Calculated properties

Within PBEsol+D3(BJ), H2ZnSO5 (P-1) (-2.4% biaxial strain in the (100) plane) is found to have an E(ε) − E(0) of 5.598 meV atom⁻¹ and an average in-plane stress (tensile positive) of -4.051 GPa.
Within GGA-PBEsol, an ultrathin sheet of BiSbTe3 (+1.5% biaxial strain in its plane) is found to have an ionisation energy of 5.26 eV.
Experiment gives ZrO2 (P21/c) a volume of 11.74 Å³/atom (diffraction). Within GGA-PBEsol, zirconia (C2/m, monoclinic) is found to have a V/N of 14.7 Å³/atom.
WSSe (R3m, rhombohedral) was studied in MACE-MPA-0+D3(BJ) (machine-learned potential), where its V/N equals 18.8 Å³/atom.
Within GGA-PBEsol, a sheet of Sb2S3 (-1.5% biaxial strain in its plane) is found to have a CBM effective mass of 0.20 m_0.
HgSrN (P42/mmc) was studied in GGA-PBEsol, where its formation energy equals -0.36 eV per atom.
Sc2InGaO6 (R3) (R3 order with 62% unlike pairs) was studied in GGA-PBEsol (remark: doubtful: it includes the strain energy of another functional's geometry), where its E − E(R3 order, 100% unlike pairs) equals -0.738 meV atom⁻¹.
Within GGA-PBEsol, Ag6GeCrS8 (Pm, monoclinic) (-1% biaxial strain in the (010) plane) is found to have a largest S–ligand distance in the first coordination shell of 2.492 Å and a lattice strain Δd/d0 of the (010) planes of 1.426 %.
C15 MgZn2 (started as R32) was studied in GGA-PBE, where its electronic DOS in a window of about ±0.2 eV centered on the Fermi energy equals 0.247 states/eV per atom and its E − E(P63/mmc) equals 2.00 meV atom⁻¹.
In experiments on unstrained GaAs (F-43m), the volume is 22.59 Å³/atom (diffraction). Within GGA-PBE, zinc-blende GaAs (F-43m) (+1.5% biaxial strain in the (001) plane) is found to have a V/N of 24.3 Å³/atom.
Within MACE-MPA-0 (machine-learned potential), Fe3NiN (Pm-3m, cubic) (at 1.5 GPa) is found to have a V/N of 10.5 Å³/atom.
Within MACE-MPA-0 (machine-learned potential), sodium lanthanum titanate (Imm2, orthorhombic) is found to have a lowest optical phonon frequency at Γ (imaginary shown as negative) of -99.38 cm⁻¹.